DFT results

tetragonal ScPaV₂O₈ (I4̄)
functional: DFT (r2SCAN)
cell volume per atom: 11 A^3/atom

triclinic C₂₀H₁₄O₁₀Zn (P1̄)
functional: r2SCAN+rVV10
cell volume per atom: 9 A^3/atom
experiment: volume 9.52 Å³/atom (293 K, diffraction)

B2 ScCu (Pm-3m)
functional: DFT (r2SCAN)
cell volume per atom: 17 A^3/atom
experiment: volume 17.26 Å³/atom (diffraction)

monoclinic Sr₅IrAg (C2/c)
functional: DFT (r2SCAN)
cell volume per atom: 44 A^3/atom

rhombohedral LuB₆O₉(OH)₃ (R3c)
functional: DFT (r2SCAN)
cell volume per atom: 9 A^3/atom

rhombohedral Ba₂Ni₂Cu (R3̄m)
functional: r2SCAN+rVV10
cell volume per atom: 28 A^3/atom

rhombohedral NaBi₂MnO₆ (R3)
functional: r2SCAN+U
cell volume per atom: 13 A^3/atom

monoclinic YZrCu (C2/m)
functional: DFT (r2SCAN)
cell volume per atom: 22 A^3/atom

K2PbCdO4 (P2/m)
functional: DFT (r2SCAN)
cell volume per atom: 15 A^3/atom

HgRhPuO6 (P-31c)
functional: DFT (r2SCAN)
cell volume per atom: 13 A^3/atom

tetragonal Pr₄Si₂O₇Se₃ (I4₁/amd)
functional: DFT (r2SCAN)
cell volume per atom: 17 A^3/atom

tetragonal Ag₂CuAl (P4mm)
functional: DFT (r2SCAN)
cell volume per atom: 15 A^3/atom

monoclinic BiMgTiO₅ (P2₁/c)
functional: DFT (r2SCAN)
cell volume per atom: 14 A^3/atom

monoclinic Li₃Sr₃La₅O₁₂ (Pm)
functional: DFT (r2SCAN)
cell volume per atom: 14 A^3/atom

monoclinic KRhVS₃ (P2₁/m)
functional: DFT (r2SCAN)
cell volume per atom: 21 A^3/atom

monoclinic CaMg₁₄Co (Pm)
functional: DFT (r2SCAN)
cell volume per atom: 23 A^3/atom

monoclinic NiPt₈Au₂ (C2/m)
functional: DFT (r2SCAN)
cell volume per atom: 15 A^3/atom

orthorhombic Ba₃PBr₂ (Fddd)
functional: r2SCAN+rVV10
cell volume per atom: 36 A^3/atom

tetragonal CsK₂NbO₄ (I4̄2m)
functional: DFT (r2SCAN)
cell volume per atom: 22 A^3/atom

cubic Rb₂NaCdF₆ (Fm3̄m)
functional: DFT (r2SCAN)
cell volume per atom: 16 A^3/atom

monoclinic PdPt₆Cu₅ (P2/m)
functional: DFT (r2SCAN)
cell volume per atom: 14 A^3/atom

trigonal CaZrIrO₆ (P3̄1c)
functional: DFT (r2SCAN)
cell volume per atom: 13 A^3/atom

orthorhombic CrCoNi₆ (Amm2)
functional: DFT (r2SCAN)
cell volume per atom: 11 A^3/atom

cubic AgPd₄Se₈ (F4̄3m)
functional: DFT (r2SCAN)
cell volume per atom: 23 A^3/atom